| formula | symmetry | lab value | functional | result |
|---|---|---|---|---|
| LiSrBO₃ | #12 | - | HSE06 | calculated direct gap Eg^dir 5.85 eV; ρ 3.86 g/cm3; E_hull (compound itself excluded from the hull) 54 meV atom⁻¹ |
| RbPO3 | C2221 | - | HSE06 | calculated direct gap Eg^dir 7.11 eV |
| RbCuZrS₃ | #63 | band gap 1.44 eV (diffuse reflectance) | HSE06 | calculated direct gap Eg^dir 1.48 eV |
| Ga2S3 | P21/c | Ga2S3 (Cc): band gap 2.8 eV | HSE06 | calculated direct gap Eg^dir 3.47 eV |
| BaCu₂SnS₄ | #152 | band gap 1.96 eV (powder); BaCu2SnS4 (trigonal, P31): density 4.582 g/cm³ (calculated from X-ray cell) | HSE06 | calculated direct gap Eg^dir 1.79 eV; ρ 4.53 g/cm3 |
| CsCu₂VTe₄ | #40 | - | PBE | calculated direct gap Eg^dir 0.73 eV |
| Rb₂HfO₃ | #12 | - | HSE06 | calculated direct gap Eg^dir 5.06 eV |
| NaGd₅S₈ | #82 | - | PBE | calculated direct gap Eg^dir 1.39 eV |
| YSb3Se6 | R3m | - | HSE06 | calculated direct gap Eg^dir 0.72 eV |
| CsAuSb | Cmce | - | HSE06 | calculated direct gap Eg^dir 1.43 eV |
| ordered K₁.₂₅Na₀.₇₅S | #111 | - | HSEsol | calculated direct gap Eg^dir 3.37 eV; ρ 1.88 g/cm3; E_hull (compound itself excluded from the hull) 51 meV atom⁻¹ |
| RbBaI3 | Pnma | - | HSE06 | calculated direct gap Eg^dir 4.97 eV |